DFT results

Formula	Space group	System	experiment	Method	Remark	Atomic volume [Å3/atom]
In3Ga5TeSe7	Cm, #8	+1.6% biaxial strain in the (100) plane	-	MACE-MPA-0+D3(BJ) (machine-learned potential)	-	28
NaLiMn3O6	C2, #5	-	-	GGA-PBEsol	-	10
Si2N2O	Cmc21	-3% biaxial strain in the (001) plane	unstrained Si2N2O (Cmc21): volume = 11.70 Å³/atom (diffraction)	PET-OMat-S (machine-learned potential)	-	12
Ta2TiN3	P-6, #174	-	-	GGA-PBEsol	-	11
hexagonal close-packed La	-	+1.2% uniaxial strain along [11-20]	unstrained La (Fm-3m): volume = 37.30 Å³/atom (diffraction)	r2SCAN+D3(BJ)	-	37
NbTa3	Cmmm, #65	-	-	r²SCAN	-	18
Pr2SnGe2	P4/mbm, #127	-	-	GGA-PBEsol	-	24
GeSiO4	P2_1, #4	-0.8% uniaxial strain along [001]	-	PET-MAD-S 1.6 (machine-learned potential)	-	14
Ge2Si3	C2/m, #12	-	-	Tersoff (force field)	-	21
Pb2SSe	P4/mmm	-	-	revTPSS	-	28
Ge5Si9	R3m, #160	-1.5% biaxial strain in the (10-10) plane	-	Tersoff (force field)	-	20
W6Mo	R-3, #148	+3% biaxial strain in the (0001) plane	-	MACE-MPA-0 (machine-learned potential)	-	17
La2Mn2O3Se2	I4/mmm, #139	-3% uniaxial strain along [100]	-	GGA-PBEsol	-	17
SnWO5	Cm, #8	at 10 GPa	-	PET-OMat-S (machine-learned potential)	doubtful: the cell isn't fully relaxed	12
WSe3	Pm-3m, #221	-	-	TPSS	-	30
VNbCN	R3m, #160	-	-	GGA-PBE	-	10
SnSi5C6	P3m1, #156	-	-	GFN1-xTB (tight binding)	-	12
SiC	P6_3mc, #186	-0.5% biaxial strain in the (0001) plane	unstrained SiC (R3m): volume = 10.34 Å³/atom (diffraction)	Tersoff (force field)	-	10
ZnCd2Hg3S3Te3	Cm, #8	-	-	r²SCAN	-	29
Pt	Fm-3m	-	volume = 15.09 Å³/atom (diffraction)	r²SCAN	-	15
V6PbGe	P-6m2, #187	-	-	GGA-PBEsol	-	14
TaV2 Laves phase	Fd-3m, #227	-	volume = 15.29 Å³/atom (diffraction)	optB88-vdW	-	15
Li2NaPb	Fm-3m, #225	-	-	GGA-PBE	-	22
Ba4Zn2AsPBi2	Cm	+1.5% biaxial strain in the (001) plane	-	PET-OMat-S+D3(BJ) (machine-learned potential)	-	34
SrMnTaO5	C2/c	-	-	PBE+U	-	14
As2O3	P-3m1, #164	-	As2O3 (P21/c): volume = 15.30 Å³/atom (diffraction)	r²SCAN	-	12
Sc2O3	R-3c, #167	at 2 GPa	Sc2O3 (Ia-3) at ambient pressure: volume = 11.92 Å³/atom (diffraction)	GGA-PBE	-	12
MgZnO2	Pmn21	+0.8% biaxial strain in the (001) plane	-	AM05	-	12
Ti2Au3In3	Amm2, #38	at 6 GPa	-	MACE-MPA-0 (machine-learned potential)	-	18
Ti2SiGe	Pmmm, #47	-2.4% biaxial strain in the (100) plane	-	LDA	-	14
Cu7Al2Ga2	P-6m2, #187	+1% uniaxial strain along [1-100]	-	PET-MAD-S 1.6 (machine-learned potential)	-	13
S	C2/m	at 4.5 GPa	S (Fddd) at ambient pressure: volume = 25.76 Å³/atom (298 K, diffraction)	GGA-PBEsol	-	16